DFT (PBE) gives ordered Hf₀.₅Zr₀.₅O₂ (No. 14) a calculated band gap of 3.71 eV.
revPBE predicts that ZnTeO₄(100) surface (No. 62) (4.9 Å film) (remark: doubtful: it includes the strain energy of another functional's geometry) has a surface energy of 1.14 J/m2.
HSE06+D3(BJ) gives ordered Ga₀.₂₅Al₀.₇₅N (No. 156) (under +3% of biaxial strain in the (0001) plane) a calculated widest gap near the Fermi level of 4.285 eV and a calculated gap between filled and empty levels of 4.285 eV. Experiment gives Ga0.25Al0.75N (alloy, wurtzite, P63mc) a band gap of 5.25 eV (film, 300 K, deep-UV photoluminescence).
DFT (r2SCAN) gives neutral V_Si (site 2 of 8) in TiPt₇Si₈ (No. 6) (32-atom cell) a density of states within about 0.4 eV of the Fermi level of 0.316 states/eV per atom.
MACE-MPA-0 (machine-learned potential) gives a neutral O vacancy (5-fold site) in KNbO3 (Amm2) (30-atom cell, from the pure elements) a defect formation energy of 4.78 eV.
rev-vdW-DF2 gives a sheet of SnGeS2 (Pmc21) (3 layers) (remark: doubtful) an ionization energy of 5.17 eV.
HSE06@PBE gives ordered Cd₀.₅Zn₀.₅Se(112̄0) surface (No. 156) (4.1 Å film) a calculated smallest direct gap of 3.301 eV. When bulk Cd0.5Zn0.5Se (alloy, F-43m) is measured, the band gap is 2.1 eV (experimental value quoted from Adachi's 2009 compilation).
DFT (PBEsol) gives neutral V_C (next to 3 Hf, 1 Nb and 2 Ta) in Hf₂TaNbC₄ (No. 10) (32-atom cell) a mean outward shift of the defect site's first shell of neighbours of 0.084 Å and a largest shift of a host atom of 0.117 Å.
SevenNet-0+D3(BJ) (machine-learned potential) predicts that TaNbAs₂O₁₀ (No. 26) has a highest zone-centre vibration of the computed cell of 1048 cm⁻¹ and an energy of mixing from TaAsO5 and NbAsO5 in the Pnma structure of 0.040 meV/atom.
HSE06+D4 gives ordered Ga₀.₄In₀.₆As (No. 160) a calculated smallest direct gap of 0.398 eV.
DFT-LDA predicts that the (100) surface of TaW2Mo2 (C2/m) (19.4 Å film) (remark: doubtful: it includes the strain energy of another functional's geometry) has a surface energy of 4.03 J/m2.
SevenNet-l3i5 (machine-learned potential) gives LaScTaNbO8 (Cm) an energy of formation of -3.05 eV/atom.